Computed values

With PET-OMat-S+D3(BJ) (machine-learned potential), we obtain for Ta2Mo2O11 [R-3m] (+0.75% uniaxial strain along [11-20]) an average volume per atom of 16 Å3/atom.
Calculations on Hf3 N5 V2 [Immm, No. 71] with MACE-MPA-0 (machine-learned potential) yield an average volume per atom of 11 Å3/atom.
With MACE-MPA-0 (machine-learned potential), we obtain for Ge1 O8 Si1 W2 [Cmmm, No. 65] an average volume per atom of 11 Å3/atom.
With LDA, we obtain for alpha-CsCl [Pm3̄m, No. 221] (1 GPa) an average volume per atom of 30 Å3/atom. When CsCl (Pm-3m) at ambient pressure is measured, the volume is 35.04 Å³/atom (diffraction).
With PBE+D3(BJ), we obtain for B2 N1 P1 [Cm, No. 8] (-1.2% [001] uniaxial strain) an average volume per atom of 9 Å3/atom.
Calculations on A15 Nb₃Al with r²SCAN yield an average volume per atom of 17 Å3/atom.
Calculations on Br6 Cs1 Li4 Rb1 [C2/m, No. 12] with PET-OMAD-S (machine-learned potential) yield an average volume per atom of 27 Å3/atom.
With r²SCAN, we obtain for AlTaO4 [Pnc2] an average volume per atom of 10 Å3/atom. As measured, AlTaO4 (C2/m) has a volume of 11.73 Å³/atom (diffraction).
Calculations on FeB-type TiSi [Pnma, No. 62] with AM05 yield an average volume per atom of 14 Å3/atom.
With PET-OMat-S (machine-learned potential), we obtain for Ba1 Ge1 [Cmcm, No. 63] (-1% [001] uniaxial strain) an average volume per atom of 34 Å3/atom. In the lab, unstrained Ba1 Ge1 (Cmcm) shows a volume of 32.45 Å³/atom (diffraction).
Calculations on Ca1 I2 Li4 Se2 [P4/mmm, No. 123] with MACE-MPA-0 (machine-learned potential) yield an average volume per atom of 28 Å3/atom.
Calculations on Pt [Fm3̄m, No. 225] with GGA-PBE yield an average volume per atom of 16 Å3/atom. Experimentally, Pt (Fm-3m) has a volume of 15.09 Å³/atom (diffraction).